Task: estimate the r²SCAN result for InGa2B2As5 [Imm2, #44].
Answer: density 5.489 g/cm^3, ⟨dNN⟩ 2.232 Å, lattice constant a 3.769 Å, b lattice parameter 18.81 Å, lattice constant c 5.552 Å and avg. distance from Ga to its 4 NNs 2.436 Å

Task: estimate the r²SCAN result for Hf4Nb4Ni3Pd [I4mm].
Answer: density 11.09 g/cm^3, ⟨dNN⟩ 2.687 Å, lattice constant a 4.750 Å, lattice constant c 18.16 Å, avg. distance from Pd to its 14 NNs 2.951 Å and avg. distance from Ni to its 14 NNs 2.940 Å

Q: What does r²SCAN give for the Mo-Ru compound Mo2Ru3 [I4/mmm, #139]?
A: The density is 11.12 g/cm^3, the ⟨dNN⟩ is 2.583 Å, the lattice constant a is 3.160 Å, the lattice constant c is 14.82 Å and the average distance from the Mo site to its 8 nearest neighbors is 2.651 Å.

Task: estimate the r²SCAN result for cubic pyrochlore Cd2Nb2O7.
Answer: density 6.192 g/cm^3, ⟨dNN⟩ 2.045 Å, lattice constant a 10.39 Å and average distance from the Nb site to its 6 nearest neighbors 1.969 Å
In experiments on it, the density is 6.28 g/cm³ (cubic, 298 K) and a = 10.37 Å (diffraction).

Task: estimate the r²SCAN result for Cu2HgGeTe2SSe [Cm, #8].
Answer: density 6.357 g/cm^3, ⟨dNN⟩ 2.430 Å, lattice constant a 8.379 Å, b lattice parameter 8.432 Å, lattice constant c 7.031 Å and conventional unit cell angle β 126.3 °

Q: What does PBEsol give for BaYAgSTe2 [Cmcm, #63]?
A: The density is 6.151 g/cm^3, the ⟨dNN⟩ is 2.766 Å, the lattice constant a is 4.335 Å, the b lattice parameter is 14.59 Å, the lattice constant c is 10.61 Å and the avg. distance from Te to its 3 NNs is 2.963 Å.

Q: What does r²SCAN give for BaPt2In2 [I4/mmm]?
A: The density is 10.35 g/cm^3, the ⟨dNN⟩ is 2.888 Å, the lattice constant a is 4.559 Å, the lattice constant c is 11.69 Å and the average distance from the In site to its 4 nearest neighbors is 2.768 Å.

Task: estimate the r²SCAN result for B2 NiMn (uniaxial strain ε = -1.6% along [110]).
Answer: density 7.603 g/cm^3, ⟨dNN⟩ 2.521 Å, shortest center-to-vertex distance in the Ni coordination polyhedron 2.521 Å, first-shell Ni bond distance (max.) 2.532 Å and avg. transverse strain εT 0.530 %

Q: What does r²SCAN give for SrPdO3 (strontium palladium oxide) [P6_3mc, #186]?
A: The density is 5.769 g/cm^3, the ⟨dNN⟩ is 2.112 Å, the lattice constant a is 5.500 Å, the lattice constant c is 5.320 Å and the avg. distance from Sr to its 9 NNs is 2.752 Å.

Task: estimate the r²SCAN result for PbTiTeO6 [P312].
Answer: density 6.274 g/cm^3, ⟨dNN⟩ 2.006 Å, lattice constant a 5.221 Å, lattice constant c 5.367 Å and average distance from the Ti site to its 6 nearest neighbors 1.970 Å

Q: What does r²SCAN give for BeCd2ZnTe4 (beryllium cadmium zinc telluride) [R3m, #160]?
A: The density is 5.543 g/cm^3, the ⟨dNN⟩ is 2.624 Å, the lattice constant a is 4.388 Å, the lattice constant c is 43.64 Å and the average distance from the Be site to its 4 nearest neighbors is 2.578 Å.

Task: estimate the r²SCAN result for Sr2PdPtGe6 (strontium palladium platinum germanide) [Amm2, #38].
Answer: density 7.342 g/cm^3, ⟨dNN⟩ 2.662 Å, lattice constant a 6.371 Å, b lattice parameter 6.362 Å, lattice constant c 10.19 Å and mean first-shell distance at the Ge site 2.503 Å

Task: estimate the r²SCAN result for the Ti-Ru compound Ti5Ru3 [P4/mmm, #123].
Answer: density 7.535 g/cm^3, ⟨dNN⟩ 2.643 Å, lattice constant a 3.071 Å, lattice constant c 12.67 Å and average distance from the Ru site to its 8 nearest neighbors 2.648 Å

Q: What does r²SCAN give for Rb3KN4F2 [Cm]?
A: The density is 3.127 g/cm^3, the ⟨dNN⟩ is 2.122 Å, the lattice constant a is 14.58 Å, the b lattice parameter is 3.938 Å, the lattice constant c is 7.234 Å and the conventional unit cell angle β is 95.09 °.

Q: What does r²SCAN give for Zn4Cu2Ga [I4/mmm]?
A: The density is 7.513 g/cm^3, the ⟨dNN⟩ is 2.545 Å, the lattice constant a is 5.986 Å, the lattice constant c is 5.654 Å and the average distance from the Zn site to its 10 nearest neighbors is 2.691 Å.

Task: estimate the r²SCAN result for Sr3CaPb2Sn2O12 [P1, #1].
Answer: density 6.911 g/cm^3, ⟨dNN⟩ 2.155 Å, lattice constant a 5.746 Å, b lattice parameter 5.862 Å, lattice constant c 8.179 Å and avg. distance from Sr to its 8 NNs 2.673 Å